[GGA-PBEsol] NbZrCN (#123): density of states within about 0.2 eV of the Fermi level = 0.368 states/eV per atom, mean Fermi velocity = 7.825 10⁵ m/s
[SevenNet-0 (machine-learned potential)] Cu3Pt2 (#164): lowest optical phonon at the zone centre (negative if imaginary) = 74.58 cm⁻¹
[GGA-PBEsol] manganese aluminium boride MAB phase: formation energy = -0.53 eV per atom
[RPBE] Zn2SSe (P-4m2): shear modulus (Hill average) = 24.23 GPa, Young's modulus (Hill average) = 63.89 GPa, elastic constant C11 = 101.4 GPa, elastic constant C12 = 29.54 GPa, elastic constant C13 = 48.08 GPa
[PBEsol+D3] ZnMgO2 (#156): lowest optical phonon at the zone centre (negative if imaginary) = 129.0 cm⁻¹
[r2SCAN meta-GGA] beta-tin Si (I41/amd): volume = 15.3 Å³ per atom; vs measured: Si (Fd-3m): volume = 20.02 Å³/atom (diffraction)
[SevenNet-0 (machine-learned potential)] PbLu3S4 (#221): longitudinal speed of sound in a polycrystal = 3.327 km/s, transverse speed of sound in a polycrystal = 1.385 km/s, elastic Debye temperature = 167.7 K
[optB88-vdW] TiZrN2I2 (#25), uniaxially strained by -0.8% along [100]: volume = 22.9 Å³ per atom
[TPSS] BiAsS3, free-standing 2D crystal, using the BiSbS3 cell parameters: ionization energy = 6.02 eV
[GGA-PBEsol] zinc monosulfide (#156), (0001) biaxial strain, ε = -1%: theoretical smallest direct gap = 2.122 eV; vs measured: unstrained ZnS (β, F-43m): band gap = 3.6 eV (0 K)
[GGA-PBE] PtPdGeSi (#6), external pressure of 5 GPa: theoretical band gap = 0.00 eV
[PET-OMat-S (machine-learned potential)] AlBNAs (#160), (10-10) biaxial strain, ε = -1.5%: energy relative to the unstrained cell = 5.950 meV/atom, mean in-plane stress, positive in tension = -5.286 GPa
[PET-OMat-S (machine-learned potential)] Ce3In (Pm-3m): volume = 28.3 Å³ per atom
[WC] SmCo2Al3 (P6/mmm), +0.5% biaxial strain in the (0001) plane: largest spin moment on one atom = 5.532 μB
[PBE+D3(BJ)] In2Sb2SeTe5 (#6): formation energy = -0.22 eV per atom
[HSE06@PBE] Y2GeSnO7 (#8), (010) biaxial strain, ε = -2.25%: theoretical band gap = 5.11 eV
[r2SCAN meta-GGA] Fe4GeSi3 (#146): density of states at the Fermi level = 0.681 states/eV per atom, spin polarisation near the Fermi level = -68.96 %, largest spin moment on one atom = 1.332 μB
[GGA-PBE] Al2In4N3P3 (#8): formation energy = -0.17 eV per atom
[vdW-DF-C09] GaBNP (#156), external pressure of 6 GPa: theoretical band gap = 0.00 eV
[GGA-PBEsol] CaCu5-type LaCo5 (P6/mmm): magnetic moment = 1.18 μB per atom; vs measured: saturation moment per atom = 1.18 μB (CaCu5 type, 4.2 K)
[GGA-PBEsol] HfNbN2 (C2): formation energy = -1.62 eV per atom
[r2SCAN meta-GGA] NiPd3FeMn3 (#44), +3% strain along the [100] axis, no transverse cell relaxation (remark: not the ground state): magnetic moment = 2.16 μB per atom
[PET-OMat-S (machine-learned potential)] β-moly disilicide (#180), (0001) biaxial strain, ε = +1%: lowest optical phonon at the zone centre (negative if imaginary) = 176.9 cm⁻¹
[EAM (force field)] L10 FeNi (#123): elastic constant C44 = 101.8 GPa, Poisson's ratio (Hill average) = 0.331, longitudinal speed of sound in a polycrystal = 4.993 km/s, transverse speed of sound in a polycrystal = 2.510 km/s, elastic Debye temperature = 373.1 K; vs measured: FeNi (alloy, Fm-3m): Debye temperature = 419 K (from elastic constants, from low-temperature single-crystal elastic constants)